First-principles data

[Buckingham (force field)] TiO2-II(001) surface [Pbcn, no. 60], 12.2 Å slab: surface energy = 1.9 J/m^2; vs measured: TiO2 (rutile, P42/mnm): mean surface energy 2.2 J/m² (surface enthalpy)
[r2SCAN meta-GGA] CaN2(100) surface [I4/mmm, no. 139], 3.5 Å slab: surface energy = 0.7 J/m^2
[DFT (PBE)] Hf2Te3S3, neutral Te vacancy (next to 1 S) in a sheet, 32-atom cell, from the pure elements: formation enthalpy = -0.2 eV
[CHGNet 0.3.0 (machine-learned potential)] CsK2ScV2O8 [P-3m1]: Debye temperature (elastic) = 334.3 K
[MACE-MPA-0 (machine-learned potential)] K3LiGe4 [Pnma, no. 62], barium atom occupying a potassium lattice site (Ba_K) (16-fold site), 1 out of 12: substitution energy = -0.6 eV
[DFT (PBE)] NaLaGa8 [C2/m], (010) surface, 6.6 Å film: surface energy = 0.6 J/m^2
[DFT (PBEsol)] β-Ge3N4 [P63/m], (0001) surface, 4.6 Å film: electron affinity (EA) = 5.7 eV
[DFT (PBE)] Rb2PdC2 [P-3m1, no. 164], phosphorus atom occupying a carbon lattice site (P_C), -0.75% biaxial strain in the (0001) plane, 1/12 doping (remark: doubtful): total spin magnetic moment of the cell = 1 μB
[DFT-LDA] Li2VO2F [C2/m, no. 12] (remark: doubtful: it includes the strain energy of another functional's geometry): formation energy = -2.8 eV atom⁻¹
[PBE+D3(BJ)] Na4SiO4 [P-1], neutral Na vacancy (site 1 of 4), 36-atom cell: theoretical largest Eg near the Fermi energy = 3.455 eV, theoretical HOMO-LUMO gap = 0.000 eV
[DFT (PBEsol)] WRuO4 [Cmmm], (010) surface, 3.4 Å film: surface energy = 0.9 J/m^2
[DFT (PBEsol)] MgCd2ZnO4 [Pm, no. 6], neutral oxygen monovacancy (V_O) (next to 3 Cd and 1 Mg), periodic cell with 32 atoms: mean radial displacement of the defect's first coordination shell (positive outward) = -0.163 angstrom, maximum host-atom displacement Δr_max = 0.303 angstrom
[r2SCAN meta-GGA] TiMoGe2Si2 [F222], (110) surface, 6.3 Å film: DOS within ~0.2 eV of EF = 0.587 states/eV per atom
[LAK] Pb2TeS [P4/mmm, no. 123] (remark: doubtful: the cell and its end members may not have kept one structure): PbTe–PbS mixing energy (Fm-3m endmembers as reference) = 89.65 meV/atom
[rev-vdW-DF2] GeBi4Te7 [P-3m1], I substituting for Te (site 2 of 4), 1 in 21: cell length a = 4.419 angstrom, average nearest-neighbor distance at the 6-coordinate dopant site = 3.414 angstrom
[DFT-LDA] Ge2Sb2Te5 [Cm], (010) surface, 6.0 Å film: ionization energy = 4.8 eV
[DFT (PBEsol)] Si2GeC [P-4m2, no. 115]: DOS within ~0.4 eV of EF = 0.195 states/eV per atom
[DFT (PBEsol)] MoGe2, slab model of the (001) surface, slab thickness of about 8 Å: cell length a = 3.297 angstrom, average nearest-neighbor distance ⟨dNN⟩ = 2.649 angstrom, geometric thickness (center to center of the outermost atoms) = 6.728 angstrom
[LDA (VWN)] Pt5CdAs [P4/mmm, no. 123] (remark: doubtful): DOS within ~0.4 eV of EF = 0.432 states/eV per atom
[DFT (PBEsol)] Bi2O2Se [I4/mmm], (101) surface, 3.7 Å film: electron affinity (EA) = 3.4 eV
[DFT (PBEsol)] K2HgO2(100) surface [I4/mmm, no. 139], 5.8 Å slab: theoretical minimum direct band gap = 0.566 eV
[DFT (PBE)] L10 NiPt [P4/mmm]: DOS within ~0.4 eV of EF = 1.446 states/eV per atom, spin polarization ratio near the Fermi energy = -43.43 %, largest local magnetic moment (spin contribution) = 0.747 μB, orientationally averaged unscreened plasma frequency = 6.914 eV, intraband plasma frequency ωp (E ∥ ab) = 7.066 eV, c-axis unscreened plasma energy = 6.599 eV; vs measured: Ni0.5Pt0.5 (alloy, Fm-3m): ordered moment 0.28 μB (for Ni, magnetic diffuse neutron scattering)
[DFT (PBE)] Nb2C, (10-10) film, about 11 Å thick: cell length a = 3.136 angstrom, b-axis length = 4.986 angstrom, average nearest-neighbor distance ⟨dNN⟩ = 2.161 angstrom, geometric thickness (center to center of the outermost atoms) = 9.462 angstrom
[DFT (PBE)] AsSbSTe2(010) surface [C2/m, no. 12], 8.1 Å slab: average nearest-neighbor distance ⟨dNN⟩ = 2.510 angstrom, film thickness measured between the outermost atomic centers = 9.667 angstrom, shortest interatomic distance = 2.318 angstrom